Calculated properties

formula, space group, case, functional, remark, result, experiment
ZrTi3O8, C222, +1.5% uniaxial strain along [001], GFN1-xTB (tight binding), doubtful, direction-averaged hole mass mh (harmonic mean) 3.039 m_e, -
Fe₅B₂Si, I4/mcm, uniaxial strain ε = -0.75% along [001], DFT (PBE), -, average transverse strain 0.222 %, -
W2Mo5, C2/m, -0.5% uniaxial strain along [001], WC, -, mean atomic volume 15.6 Å^3/atom, -
MnCo, P6̄m2, uniaxial strain ε = -3% along [0001], DFT-LDA, -, calculated band gap 0.00 eV, -
rhombohedral perovskite KNbO₃, -, "under biaxial strain of +1.6% in the (0001) plane, other dimensions fixed", DFT-LDA, without LO-TO splitting, ω_max(Γ) 542 cm⁻¹, unstrained KNbO3 (R3m): highest zone-centre phonon 600 cm⁻¹ (A1(TO) frequency)
Ca₂Mn₂N, P4/mmm, ε_biax = -0.5% in the (001) plane, DFT (PBE), -, net magnetization 0.00 μB/atom, -
Mn2Zn2N, Cmmm, -, MACE-MPA-0 (machine-learned potential), not the ground state, E_form -0.12 eV per atom, -
cubic AlSb, -, -, DFT (PBEsol), -, mean atomic volume 29.1 Å^3/atom, volume 28.86 Å³/atom (diffraction)
ZnAl₂Se₄, Ama2, -, PET-OMAD-S (machine-learned potential), -, mean atomic volume 23.6 Å^3/atom, ZnAl2Se4 (I-4): volume 23.58 Å³/atom (diffraction)
Zr₂TiN₃, C2/m, "C2/m ordering, 50% unlike pairs", DFT (PBE), -, E_form -1.69 eV per atom, -
Au₄N₃Br₂Cl, C2, -, r2SCAN meta-GGA, -, mean atomic volume 19.8 Å^3/atom, -
TlI, Fm-3m, -0.5% biaxial strain in the (001) plane, DFT (PBE), -, ρ 6.134 g/cm^3; mean nearest-neighbour distance 3.545 Å; shortest center-to-vertex distance in the Tl coordination polyhedron 3.545 Å; d_max from Tl to its first coordination shell 3.568 Å; lattice strain perpendicular to the (001) planes 0.136 %, unstrained TlI (β): density 7.3 g/cm³
BeSO₄, I4̄, "ε = -3% along [110], all other strain components zero", DFT (PBEsol), -, total energy per atom referenced to zero strain 2.799 meV/atom; uniaxial stress (tension positive) -1.920 GPa, -
Li2TaNbO6, R-3, "+2% biaxial strain in the (0001) plane, other dimensions held", HSE06@PBE, -, calculated band gap 4.60 eV, -
Zn₂SeTe, Pmn2₁, -, DFT (PBEsol), -, direction-averaged hole mass mh (harmonic mean) 0.209 m_e; Hill-averaged shear modulus GH 25.42 GPa; VRH-averaged elastic modulus E 66.31 GPa; Poisson's ratio (Voigt–Reuss–Hill average) 0.304; isotropic aggregate VP 4.023 km/s, -
Ag₂GeWSe₆, R3, -, DFT (PBEsol), doubtful, c-axis lattice parameter 17.91 Å, -